[evGW@r²SCAN] NaScO2 (R-3m): calculated direct band gap = 4.220 eV
[DFT (PBEsol)] indium(III) oxide (Cmcm): calculated direct band gap = 0.528 eV; vs measured: In2O3 (cubic bixbyite, Ia-3): band gap = 2.9 eV
[hybrid DFT (HSE06)] In3GaAl3P7 (R3m), ε_biax = +1% in the (0001) plane: calculated direct band gap = 1.937 eV, E(ε) − E(0) = 2.277 meV atom⁻¹, average in-plane normal stress (+ tensile, − compressive) = 1.684 GPa
[DFT (PBEsol)] InAl5P6 (C222), -2.25% biaxial strain in the (001) plane, other dimensions held: calculated direct band gap = 1.493 eV
[GLLB-SC] ordered ZnS0.5Se0.25Te0.25 (P3m1): calculated direct band gap = 0.841 eV
[hybrid DFT (HSE06)] BaSrYTaO6 (I-4): calculated direct band gap = 5.328 eV
[LAK] Sn2MgO3 (Pmn21), +2% biaxial strain parallel to (001), zero out-of-plane strain: calculated direct band gap = 2.006 eV
[HSE06+D3(BJ)] HfZr2S6 (P-31m): calculated direct band gap = 2.428 eV
[DFT (r2SCAN)] CdO (P3m1) (remark: doubtful: the gap is so narrow that the bands may be crossed or inverted): calculated direct band gap = 0.074 eV; vs measured: CdO (Fm-3m): smallest direct gap = 2.3 eV (approximate)
[hybrid DFT (HSE06)] Ca2CdPBi (Cmc21), -1.5% uniaxial strain along [100]: calculated direct band gap = 0.721 eV, E(ε) − E(0) = 1.733 meV atom⁻¹, applied uniaxial stress (σ > 0 for tension) = -1.292 GPa
[HSE06+D3] Se2O (C2) (remark: doubtful: it relaxed to a cell whose proportions differ from the given one's by over 8%): calculated direct band gap = 2.833 eV, isotropic shear modulus μ (Hill approximation) = 10.21 GPa, Hill Young's modulus EH = 25.26 GPa, Poisson's ratio (Voigt–Reuss–Hill average) = 0.237, vL (polycrystal) = 2.610 km s⁻¹, polycrystalline transverse sound velocity = 1.532 km s⁻¹
[GW (G0W0 from r²SCAN)] Nb3VO8F4 (Pmm2), on the lattice of TaNb3O8F4: calculated direct band gap = 3.056 eV